Benchmark for TlAuCl4 (C2/c)

Volume: experiment: 28.26 Å³/atom (diffraction) | calculated: optB86b-vdW 27.52 Å³/atom; r2SCAN+rVV10 27.05 Å³/atom